We ran DFT (PBEsol) on Ru3CoRh2Al6 [Cmmm] and found that its density of states within about 0.4 eV of the Fermi level is 0.489 states/eV per atom.
When the point defect Au_In (site 1 of 2) in bixbyite indium(III) oxide [Ia-3] (substitution level 1/16) is calculated with SCAN+rVV10 (remark: doubtful: it includes the strain energy of another functional's geometry), the substitution energy is 5.36 eV.
We ran r2SCAN meta-GGA on the point defect Mg_Na (next to 8 Na) in ordered Na0.625Li0.375 [Im-3m] (substitution level 1/20) (remark: doubtful) and found that its substitution energy is 0.34 eV.
We ran r2SCAN meta-GGA on the (010) surface of In2Ga3As2Sb3 [Imm2] (8.6 Å film) and found that its calculated band gap is 0.61 eV.
We ran PET-OMat-S+D3(BJ) (machine-learned potential) on MoReS4 [Pm] (remark: without LO-TO splitting) and found that its highest zone-center phonon is 427 cm⁻¹.
When the point defect Cu_Pd (next to 4 In, 6 Pd and 4 Zn) in Pd3ZnIn2 [P4/mmm] (substitution level 1/12) is calculated with SOGGA (remark: doubtful: it includes the strain energy of another functional's geometry), the substitution energy is 0.97 eV.
We ran HSE06 hybrid DFT on the (110) surface plane of Zr2CoNiSb2 [I-42d] (6.4 Å thick layer) and found that its work function is 3.91 eV.
We ran r2SCAN meta-GGA on a neutral F vacancy (next to 1 Al) in H2PbAlO2F3 [P-1] (36-atom cell) and found that its net spin moment of the cell is 1 μB and its largest spin moment on one atom is 0.131 μB.
When a (001)-oriented slab of CsHg2GaSe4 (~9 Å thick, indexed on the ordered crystal's axes, outermost Hg replaced by Zn) is calculated with HISS, the calculated smallest direct gap is 3.068 eV.
We ran r²SCAN+D3(BJ) on the point defect Cl_F in SrCuF4 [I4/mcm] (substitution level 1/16) and found that its net spin moment of the cell is 4 μB and its largest spin moment on one atom is 0.787 μB.
When the point defect Ba_Y in YInSe2 [R-3m] (substitution level 1/7) is calculated with vdW-DF-C09, the calculated widest gap near the Fermi level is 0.829 eV and the calculated gap between filled and empty levels is 0.000 eV.
We ran r²SCAN+D3(BJ)-ATM on the (010) surface plane of Zr2O [Pnnm] (8.5 Å thick layer) and found that its work function is 3.80 eV.
When Ge substituting for Ga in ScIrGa [Pnma] (1 in 8) is calculated with DFT-LDA, the density of states within about 0.4 eV of the Fermi level is 0.524 states/eV per atom.
When the (10-10) surface plane of BaMnP2Se8 [P-3] (5.3 Å thick layer) is calculated with HISS, the calculated band gap is 0.22 eV.
When a neutral O vacancy (site 1 of 2) in Ac2CoCuO6 [C2/m] (40-atom cell) is calculated with r2SCAN meta-GGA (remark: doubtful), the density of states within about 0.4 eV of the Fermi level is 0.220 states/eV per atom, the spin polarisation near the Fermi level is -7.60 %, the net spin moment of the cell is 4.005 μB and the largest spin moment on one atom is 2.226 μB.
When the (010) surface of LaSbP2 [Cm] (4.0 Å film) is calculated with r2SCAN meta-GGA (remark: doubtful: the cells may differ in a second way, such as a distortion that only some of them made, so their differences needn't come from the stated change), the shortest distance between two atoms is 2.449 Å.
When MnPdPtO6 [P312] is calculated with HSE06 hybrid DFT, the calculated band gap is 2.25 eV.
We ran HSE06 hybrid DFT on the point defect F_Cl (next to 1 Au) in Cs2CuAuCl6 [I4/mmm] (substitution level 1/18) and found that its calculated widest gap near the Fermi level is 2.485 eV and its calculated gap between filled and empty levels is 1.571 eV.
We ran r²SCAN+SOC on the (11-20) surface plane of V3Mo2 [R-3m] (6.3 Å thick layer) and found that its surface energy is 2.98 J/m².
When the (110) surface plane of TaCoCuAl [F-43m] (4.2 Å thick layer) is calculated with HSE06 hybrid DFT, the calculated band gap is 0.24 eV.
When the point defect Ti_Ta (site 1 of 2) in TaNbAsP [Pc] (substitution level 1/8) is calculated with r2SCAN meta-GGA (remark: doubtful), the substitution energy is -0.51 eV.
When P substituting for B in Ti2TaB6 [P6/mmm] (1 in 18) is calculated with HSE06 hybrid DFT, the substitution energy is 3.67 eV.
We ran HSE12s on the (11-20) surface plane of Mg4Ag3Ge [R-3m] (11.6 Å thick layer) (remark: doubtful: it includes the strain energy of another functional's geometry) and found that its surface energy is 0.73 J/m².
When the point defect Sn_Ga in Y3GaS6 [Cmc2_1] (substitution level 1/4) is calculated with DD-RSH-CAM, the calculated widest gap near the Fermi level is 1.485 eV, the calculated gap between filled and empty levels is 1.192 eV, the net spin moment of the cell is 1 μB and the largest spin moment on one atom is 0.222 μB. Experiment gives undoped Y3GaS6 (Cmc21) a band gap of 2.88 eV (powder, optical absorption edge).
We ran DFT (PBEsol) on LaIrCoO6 [P312] and found that its lowest optical phonon at the zone centre (negative if imaginary) is 109.1 cm⁻¹.
When CaY2Pd [P4/mmm] is calculated with MACE-MPA-0 (machine-learned potential), the formation energy is -0.38 eV per atom.
We ran HSE06 hybrid DFT on the point defect Se_As in aluminum arsenide (AlAs) [P4_2/mnm] (substitution level 1/16) (remark: doubtful: it includes the strain energy of another functional's geometry) and found that its substitution energy is 0.82 eV.
We ran r2SCAN meta-GGA on the (100) surface plane of Ag2HgGeSe4 [I-42m] (14.7 Å thick layer) and found that its calculated smallest direct gap is 0.770 eV.
We ran MACE-MPA-0 (machine-learned potential) on KRb5Au2Br4 [C2/m] and found that its bulk modulus is 13 GPa.
We ran HSE06 hybrid DFT on the point defect Si_As in Ga4N2PAs [Amm2] (substitution level 1/6) (remark: doubtful: it includes the strain energy of another functional's geometry) and found that its substitution energy is 1.60 eV.
When cadmium polonide (CdPo) [F-43m] is calculated with r²SCAN+D3(BJ), the calculated band gap is 0.00 eV.
When the (100) surface plane of SrCoSi [P4/nmm] (7.7 Å thick layer) is calculated with DFT-LDA (remark: doubtful: it includes the strain energy of another functional's geometry), the surface energy is 1.22 J/m².